[r2SCAN+D3(BJ)] CI3F3Ge (C2/m): E_form = -1.11 eV per atom
[r2SCAN+rVV10] Pt3V (P6_3/mmc), antiferromagnetic order between adjacent (0001) planes: density of states within about 0.2 eV of the Fermi energy = 1.024 states/eV per atom, max. atomic spin moment ms = 1.309 Bohr magnetons, energy relative to the ferromagnetically initialized configuration = -5.96 meV per V atom [measured: Pt3V (phase not stated): ordered moment = 1 μB (for V, 1.7 K, atomically ordered)]
[PET-MAD-S 1.6 (machine-learned potential)] RaRbF6 (P-3): E_form = -2.55 eV per atom
[DFT-PBEsol] Al5CoPt4 (P4/mmm): net spin moment = 0.07 μ_B/atom
[DFT (LDA)] BiAu3Se4 (I-42m), fixed Ag3BiSe4 cell: density of states within about 0.2 eV of the Fermi energy = 0.662 states/eV per atom
[DFT (r2SCAN)] SnAgRhZr (F-43m): E_form = -0.47 eV per atom
[DFT (LDA)] HfNbC2 (P4/mmm): calculated energy gap = 0.00 eV
[r2SCAN+D3(BJ)] benzene (Pbca), (010)-plane biaxial strain: +1.5%: me* = 1.75 m₀
[DFT (r2SCAN)] Sr2MgPb3 (Cm): volume = 32.5 Å³/atom
[B3PW91] CaH2 (Fm-3m): strong-absorption onset (α = 10 μm⁻¹) = 4.831 eV, reflectance R at λ = 589 nm = 9.254 %, n(589 nm) = 1.874, extinction coefficient at 589 nm = 0.000, n(193 nm) = 1.595, extinction coefficient at 193 nm = 1.481
[vdW-DF-cx] Sn3NiFe2 (Cmmm): E_form = -0.01 eV per atom
[DFT-PBEsol] B20 RuGe (P2_13), uniaxially strained by +1.5% along [001]: volume = 14.1 Å³/atom
[LAK] Pb2SnHf3O9 (Cmmm): strong-absorption onset (α = 10 μm⁻¹) = 3.676 eV, reflectance R at λ = 589 nm = 18.76 %, n(589 nm) = 2.528, extinction coefficient at 589 nm = 0.000, n(193 nm) = 2.426, extinction coefficient at 193 nm = 1.645
[DFT (r2SCAN)] Co4P6N12O (I-43m) (remark: not the ground state): max. atomic spin moment ms = 2.616 Bohr magnetons
[SevenNet-0 (machine-learned potential)] ZrCa2O2Se2 (I4/mmm): min. optical phonon freq. at Γ (imag. as negative) = -66.55 cm⁻¹
[HSEsol] Nb3Ta2 (I4/mmm): min. optical phonon freq. at Γ (imag. as negative) = 54.88 cm⁻¹
[N12] InZrSc5Sn (Amm2): density of states within about 0.2 eV of the Fermi energy = 1.717 states/eV per atom
[MACE-MPA-0 (machine-learned potential)] epsilon-cobalt metal (P4_132), (001)-plane biaxial strain: -2.4%: volume = 10.9 Å³/atom [measured: unstrained Co (Fm-3m): volume = 11.17 Å³/atom (diffraction)]
[PET-OMAD-S (machine-learned potential)] L12 AgPt3, uniaxially strained by +1% along [110]: strain-induced change in total energy = 0.812 meV/atom, tension-positive uniaxial stress = 1.670 GPa
[DFT-PBEsol] Ag5Pt3 (R-3m) (remark: without LO-TO splitting): highest phonon wavenumber at q = 0 (without LO–TO splitting) = 206 cm⁻¹
[hybrid DFT (HSE06)] GaIn2BP4 (Pmm2): cell parameter a = 3.794 Å, lattice parameter b = 7.626 Å, lattice parameter c = 5.599 Å, ρ_calc = 4.449 g/cc, average nearest-neighbour interatomic distance = 2.231 Å
[DFT-PBEsol] Al3Y6O2 (I4/mmm): min. optical phonon freq. at Γ (imag. as negative) = 53.97 cm⁻¹
[BEEF-vdW] Co7W (Fm-3m): net spin moment = 1.03 μ_B/atom
[DFT (r2SCAN)] Ti6O (P-31c), (0001)-plane biaxial strain: +2%: volume = 15.7 Å³/atom [measured: unstrained Ti6O (P-31c): volume = 15.49 Å³/atom (diffraction)]
[B3PW91] ZnHg2Pb2Te5 (I-4m2), fixed Cd2Hg2ZnTe5 cell: calculated lowest direct band-gap energy E_dir = 1.506 eV
[hybrid DFT (HSE06)] β-CuCNS (R3m), +0.8% uniaxial strain along [11-20]: average lateral strain = -0.197 %
[DFT (LDA)] SnCuNiPd (Pmmm), sheared by +1.2% between the [001] and [010] axes: density of states within about 0.2 eV of the Fermi energy = 0.420 states/eV per atom, mean Fermi velocity ⟨vF⟩ = 5.989 10⁵ m/s, strain-induced change in total energy = 0.383 meV/atom, stress in shear = 0.783 GPa
[DFT-PBEsol] gamma-manganese monosulfide, pressure: 1 GPa (remark: not the ground state): cell parameter a = 3.905 Å, lattice parameter c = 6.295 Å, ρ_calc = 3.475 g/cc, average nearest-neighbour interatomic distance = 2.379 Å, minimum first-shell distance around S = 2.379 Å, largest S–ligand distance in the first coordination shell = 2.388 Å [measured: MnS (wurtzite, P63mc) at ambient pressure: a = 3.985, c = 6.45 Å (298 K), density = 3.248 g/cm³]
[DFT-PBEsol] NbZr3HfN5 (Imm2), sheared by +6.75% between the [001] and [010] axes: density of states within about 0.2 eV of the Fermi energy = 0.357 states/eV per atom, strain-induced change in total energy = 19.72 meV/atom, stress in shear = 7.995 GPa
[M05-2X] CSi5 (C222), (010)-plane biaxial strain: +3%: calculated energy gap = 2.46 eV
[MS1] GaFe5Ti4 (P4/mmm): volume = 12.5 Å³/atom
[DFT (r2SCAN)] VHf2TiO8 (C222), (100)-plane biaxial strain: -2%: volume = 12.4 Å³/atom